Computed values

## NdB6 (Pm-3m)
PBE+D3 results
remark: 4f levels left out
calculated E_gap: 0.0 eV

## InLa4S9Sb (No. 92), at the r2SCAN geometry
r2SCAN0 results
calculated E_gap: 4.2 eV
experiment: optical gap 2.07 eV

## CrO6Sc3 (No. 148)
DFT-PBEsol results
calculated E_gap: 1.9 eV

## Br2Hg3Se2 (No. 12), geometry: r2SCAN-rVV10
DFT-HSE06 results
calculated E_gap: 2.3 eV
experiment: band gap 2.22 eV (direct)

## MgB4 (Pnma)
HSE06+D3 results
calculated E_gap: 0.7 eV

## CuLaOTe (No. 129)
HSE06, corrected for spin-orbit coupling results
calculated E_gap: 2.1 eV
experiment: band gap 2.31 eV (P4/nmm, 298 K, bulk)

## Na2CdSnS4 (C2), on the r2SCAN+rVV10 structure
DD-r2SCANH with spin-orbit coupling results
calculated E_gap: 3.8 eV

## CaH2O2 (No. 164)
r2SCANh results
calculated E_gap: 5.8 eV

## antifluorite Rb2S
HSEsol results
calculated E_gap: 2.9 eV

## Sr2(VO)3(SeO3)5 (Pnma), on the r2SCAN+U structure
PBE0 results
calculated E_gap: 4.8 eV

## chalcopyrite GaLiTe2, geometry: r2SCAN-rVV10
G₀W₀@r2SCAN, plus r2SCAN's shift by spin-orbit coupling results
calculated E_gap: 2.7 eV
experiment: band gap 2.31 eV (chalcopyrite)

## CeP2S7Tl2 (No. 14), geometry: r2SCAN-rVV10
PBE0 results
calculated E_gap: 3.8 eV

## BaMnO3 (No. 186)
BLYP results
calculated E_gap: 1.9 eV

## cristobalite-type BO4P (No. 82), at the r2SCAN geometry
G₀W₀@PBE results
calculated E_gap: 10.9 eV

## 1T-PtS2, geometry: r2SCAN-rVV10
PBE0 results
remark: it relaxed far from the starting structure
calculated E_gap: 1.9 eV
experiment: band gap 0.95 eV

## kyawthuite (BiO4Sb)
r2SCAN0 results
calculated E_gap: 5.6 eV

## melilite-type CdGe2OS6Sr2, at the r2SCAN geometry
PBE0 results
calculated E_gap: 4.3 eV
experiment: band gap 3.62 eV (tetragonal)

## AgAsSe2 (R-3m)
DFT-r2SCAN results
calculated E_gap: 0.1 eV
experiment: AgAsSe2 (rocksalt (B1), Fm-3m): band gap 0.9 eV

## malayaite (CaO5SiSn)
r2SCAN0 results
calculated E_gap: 6.7 eV

## blue vitriol (CuSO4·5H2O)
LAK results
calculated E_gap: 1.7 eV

## monoclinic Nd2O7Ti2 (No. 4)
r2SCAN0 results
remark: 4f levels left out
calculated E_gap: 5.7 eV

## ferroelectric LiO3Ta, at the r2SCAN geometry
G₀W₀@r2SCAN, plus r2SCAN's shift by spin-orbit coupling results
calculated E_gap: 5.8 eV
experiment: optical gap 4.7 eV (near-stoichiometric ferroelectric LiO3Ta, UV-visible-NIR absorption)

## Ag2MoO4 (No. 227), at the r2SCAN geometry
LC-ωPBE results
calculated E_gap: 9.1 eV
experiment: optical gap 3.38 eV (the highest of five samples, the lowest being 3.30 eV, at an unstated temperature, by diffuse reflectance, on a powder)

## alpha-CaN2Si, at the r2SCAN geometry
G₀W₀@r2SCAN results
calculated E_gap: 5.3 eV
experiment: optical gap 4.5 eV (at an unstated temperature, by diffuse reflectance)

## YSAG (Al3O12Sc2Y3), at the r2SCAN geometry
TASK results
calculated E_gap: 6.2 eV
experiment: band gap 6.0 eV (garnet, 298 K)

## Ag2CrO4 (Pnma), on the r2SCAN structure
HSE06 with spin-orbit coupling results
calculated E_gap: 2.5 eV
experiment: band gap 1.75 eV

## ThOS (P4/nmm), on the r2SCAN structure
DFT-HSE06 results
calculated E_gap: 2.1 eV
experiment: band gap 2.22 eV (single crystal, single-crystal optical absorption)

## K3NaSe8Sn3 (No. 125)
PBE0 results
calculated E_gap: 3.1 eV
experiment: K3NaSe8Sn3 (tetragonal): band gap 2.2 eV

## marcasite-type RuP2 (Pnnm), on the r2SCAN structure
evGW0 results
calculated E_gap: 1.0 eV
experiment: optical gap 0.8 eV (300 K, direct)

## rock-salt BrK (No. 225)
B3LYP results
calculated E_gap: 5.7 eV
experiment: band gap 7.4 eV (rock salt, mostly low-temperature values)

## CdCl2-type Cl2Ni (No. 166)
r2SCAN+D3 results
calculated E_gap: 2.4 eV
experiment: band gap 4.7 eV

## MoO5V (No. 85), at the r2SCAN+U+rVV10 geometry
PBEsol-1/2 results
calculated E_gap: 0.9 eV
experiment: optical gap 0.9 eV (direct allowed extrapolation, lower of two edges, photoacoustic spectroscopy)